SrCl2·2H2O (C2/c): calculated and measured properties

Density. Calculations give 2.73 g/cm³ with r2SCAN+D3 and 2.75 g/cm³ with r2SCAN+rVV10. In the lab it is 2.67 g/cm³ and 2.6715 g/cm³ (298 K).

Formation energy. Calculations give -1.715 eV/atom with r2SCAN+D3 and -1.719 eV/atom with r2SCAN+rVV10. Measurements give -1438 kJ/mol for SrCl2(H2O)2, or -1.656 eV/atom (formation enthalpy, 298 K), -1437 kJ/mol for SrCl2(H2O)2, or -1.655 eV/atom (formation enthalpy, 298.15 K) and -1436 kJ/mol for SrCl2(H2O)2, or -1.654 eV/atom (formation enthalpy, single crystal).

Volume. Calculations give 13.13 Å³/atom with r2SCAN+D3 and 13.05 Å³/atom with r2SCAN+rVV10. Experiment gives 13.43 Å³/atom (300 K, diffraction) and 13.23 Å³/atom (2 K, diffraction).